Simulation summary

## GaIn3As2Sb2 (Amm2, No. 38), (010)-plane biaxial strain: +2%
revTPSS results
theoretical band-gap energy: 0.00 eV

## W5V3 (Im-3m, No. 229), uniaxial [111] strain of +2.4%, laterally clamped
DFT-PBEsol results
theoretical band-gap energy: 0.00 eV

## ordered Ga0.4Al0.6N (I4/mmm, No. 139)
SCAN results
theoretical band-gap energy: 2.54 eV
measured: Ga0.4Al0.6N (alloy, P63mc): band gap 5.0 eV (film, 10 K, band-edge photoluminescence peak)

## AlRuCo7Ta3 (P3m1, No. 156)
HSEsol results
theoretical band-gap energy: 0.00 eV

## Mn2CaO5 (Pmmn, No. 59), +1% uniaxial deformation along [001]
M06-SX results
theoretical band-gap energy: 1.96 eV

## Cs4KCuO2Te (P4/mmm), on the lattice of Cs4KCuO2Se
WC results
theoretical band-gap energy: 0.90 eV

## bismuth oxyfluoride (BiOF) (R-3m, No. 166), pressurized to 9 GPa
r2SCAN0 results
theoretical band-gap energy: 5.06 eV
measured: BiOF (P4/nmm) at ambient pressure: band gap 3.64 eV (optical gap)

## Li2TlAsS4 (I-42m)
DD-r2SCANH results
theoretical band-gap energy: 2.73 eV

## C6H8Br2N2Ni (P2/c, No. 13)
SOGGA results
theoretical band-gap energy: 0.66 eV

## Ca4SeTe3 (Cmmm)
DSH results
theoretical band-gap energy: 2.62 eV

## LuSc2InN4 (P2/m)
DFT (LDA) results
theoretical band-gap energy: 0.60 eV

## HgSiSe (P3m1, No. 156)
hybrid DFT (HSE06) results
theoretical band-gap energy: 0.00 eV

## Lu3IrO6 (R-3)
B3PW91 results
theoretical band-gap energy: 4.18 eV

## HfTa2S2Se4 (P3m1), +3% biaxial strain in the (0001) plane
HSE06+D3(BJ) results
theoretical band-gap energy: 0.00 eV

## Cr2Ca2O5 (P4/mmm, No. 123)
hybrid DFT (HSE06) results
remark: not the ground state; doubtful
theoretical band-gap energy: 0.82 eV

## ordered Ge2.5Si2.5C (Cm, No. 8), +2.4% uniaxial deformation along [010]
DFT (r2SCAN) results
theoretical band-gap energy: 0.00 eV

## ZnAu2O4 (Fd-3m, No. 227)
revTPSS results
remark: doubtful: a missing or small moment may come from starting with too little spin, or none
theoretical band-gap energy: 0.00 eV

## CH3GeNO (Pnma, No. 62), pressurized to 4 GPa
GLLB-SC results
theoretical band-gap energy: 7.94 eV

## Ir2CuZn5 (I4/mmm)
DFT-PBEsol results
theoretical band-gap energy: 0.00 eV

## ordered Bi2Se1.5Te1.5 (R3m, No. 160), +0.8% uniaxial deformation along [11-20]
HSE06+D3 results
theoretical band-gap energy: 0.63 eV

## Na2PbZn2S4 (C2/m)
DFT-PBEsol results
theoretical band-gap energy: 1.31 eV

## ilmenite zinc metastannate
DD-RSH-CAM results
theoretical band-gap energy: 4.36 eV
measured: optical gap 3.7 eV (at an unstated temperature, by optical absorption)

## bismuth dioxide (BiO2) (I41/amd, No. 141)
WC results
theoretical band-gap energy: 0.00 eV
measured: BiO2 (C2/c): band gap 2.0 eV (powder)

## ordered TaW4.5Mo0.5 (P-3m1, No. 164)
PBEsol+DMFT results
theoretical band-gap energy: 0.00 eV